Crystal & Symmetry & System & lab value & Method & Remark & Result \\
\hline
CuSe & P21/c & - & CuSe (P63/mmc): volume 19.31 Å³/atom (diffraction) & r²SCAN+rVV10 & - & atomic volume 18.6 Å³ per atom \\
Ga$_{2}$O$_{5}$Si & P6$_{3}$/mmc, hexagonal & - & - & r²SCAN & - & mass density 4.99 g/cm³; ΔE vs. competing phases 306 meV/atom; cohesion energy 5.20 eV per atom \\
NaMgTiTaO6 & P21 & - & - & GGA-PBEsol & - & E$_{f}$ -2.80 eV per atom \\
As$_{5}$La$_{3}$Mo & P6$_{3}$/m, hexagonal & - & - & r²SCAN+rVV10 & - & atomic volume 23.1 Å³ per atom \\
ZnGe2P2 & P-4 & - & - & r²SCAN+rVV10 & - & E$_{f}$ -0.22 eV per atom \\
YCo2 & I41/amd & - & YCo2 (amorphous): saturation moment per atom 1.07 μB (approximate, moment per Co atom) & r²SCAN & - & maximum local magnetic moment 1.50 Bohr magnetons; saturation magnetic polarisation J$_{s}$ 0.50 T; magnitude of the spin polarisation P at the Fermi energy 38 %; energy by which FM order is favored over the best competing order 25.9 meV per magnetic atom \\
GeNaY & P6$_{3}$/mmc, hexagonal & - & - & r²SCAN & - & mass density 4.44 g/cm³; ΔE vs. competing phases 30 meV/atom; cohesion energy 3.66 eV per atom; density of states at the Fermi level 0.07 per eV per atom \\
Sc2Si2N4Se & P21/c & - & - & r²SCAN+rVV10 & - & atomic volume 14.1 Å³ per atom \\
Ga$_{2}$PtS$_{4}$ & C2/m, monoclinic & NSP calculation & - & r²SCAN+rVV10 & - & E$_{f}$ -0.69 eV per atom \\
Hf3N4 & Pnma & - & - & r²SCAN & - & E$_{f}$ -1.85 eV per atom \\
Ca$_{3}$Cu$_{4}$Ti$_{3}$ & Pmmn, orthorhombic & - & - & PET-MAD, harmonic, on a structure that the potential relaxed and DFT didn't & - & lowest zone-center optical phonon frequency (MLIP, imaginary shown as negative) 7 cm⁻¹; highest zone-centre mode wavenumber from an ML force field neglecting LO/TO splitting 289 cm⁻¹; MLIP-predicted frequency of the softest cell-doubling mode (negative for an unstable mode) 4 cm⁻¹; frequency of the most unstable phonon mode with a machine-learned interatomic potential (negative, or 0 if all modes are stable) 0 cm⁻¹; highest phonon wavenumber calculated with a machine-learning force field 289 cm⁻¹; ⟨ω$_{ph}$⟩ (ML potential) 150 cm⁻¹ \\
CuFeCrO3 & P21/m & - & - & r²SCAN+U & the magnetic order is undecided & net magnetic moment μ 0.25 μ_B/atom \\
BMnMoO$_{4}$ & P2$_{1}$, monoclinic & - & - & HSE06 & - & maximum local magnetic moment 4.22 Bohr magnetons; saturation magnetic polarisation J$_{s}$ 0.00 T; energy by which FM order is favored over the best competing order -8 meV per magnetic atom \\
Mn7Se8 & P-4m2 & - & - & r²SCAN & the magnetic order is undecided & net magnetic moment μ 0.20 μ_B/atom \\
Bi$_{2}$Te$_{5}$W & P2$_{1}$/m, monoclinic & - & - & r²SCAN+rVV10 & - & net magnetic moment μ 0.00 μ_B/atom \\
O$_{6}$SiSn$_{2}$ & P2$_{1}$2$_{1}$2, orthorhombic & - & - & r²SCAN & - & mass density 6.35 g/cm³; ΔE vs. competing phases 53 meV/atom; cohesion energy 5.34 eV per atom \\
Cd$_{2}$Cu$_{2}$O$_{5}$ & I4$_{1}$/amd, tetragonal & - & - & r²SCAN & - & atomic volume 12.6 Å³ per atom \\
(001)-oriented O$_{6}$Re$_{2}$Ru surface & Pbcn, orthorhombic & - & - & r²SCAN & - & specific surface energy 1.76 J/m² \\
Cu3CdMnSbO6 & C2 & start: HSE06 & - & DFT (HSE06) & - & bandgap of the HSE06 calculation used as input to G0W0 1.82 eV \\
In$_{2}$Na$_{3}$ & I2$_{1}$3, cubic & - & - & r²SCAN & - & bulk modulus K 14 GPa \\
AgAs$_{4}$GaGe$_{2}$ & I-4, tetragonal & - & - & r²SCAN & - & E$_{f}$ -0.10 eV per atom \\
SrMo2O4 & P4/mmm & no spin & - & r²SCAN & - & atomic volume 12.2 Å³ per atom \\
Co$_{3}$MoNi$_{3}$ & P2$_{1}$/m, monoclinic & - & - & r²SCAN & - & E$_{f}$ 0.00 eV per atom \\
CNb$_{3}$Ti$_{2}$ & C2, monoclinic & - & - & r²SCAN & - & E$_{f}$ -0.34 eV per atom \\